| crystal | symmetry | case | method | cell volume per atom [Å3/atom] | measured |
|---|---|---|---|---|---|
| ScRh4In3 | Pmmm | -1.5% uniaxial strain along [010] | CHGNet 0.3.0 (machine-learned potential) | 17.0 | - |
| InPtU | P-62m | - | PBEsol | 20.9 | - |
| Ni2Li | Fd-3m | - | SevenNet-0 (machine-learned potential) | 11.9 | - |
| AuNi2Fe | R-3m | - | PBEsol | 12.6 | - |
| VTl2F4 | I4/mmm | - | PBEsol | 16.7 | - |
| CeCs2Br6 | P-3m1 | - | PET-OMat-S (machine-learned potential) | 41.0 | - |
| SnCs2I6 double perovskite | - | - | PET-MAD-S 1.6 (machine-learned potential) | 44.9 | volume = 43.67 Å³/atom (293 K, diffraction) |
| Ni2Y7TeSe | Imm2 | - | MACE-MPA-0 (machine-learned potential) | 25.6 | - |
| SnCaRb2Te4 | I-42m | - | r2SCAN | 38.9 | - |
| K2LiGaF6 | Fm-3m | - | PBEsol | 12.5 | - |
| GdF3 | P63/m | - | PBEsol | 13.9 | - |
| Ni3PtCa2P4 | P-4m2 | - | HSE06 | 14.9 | - |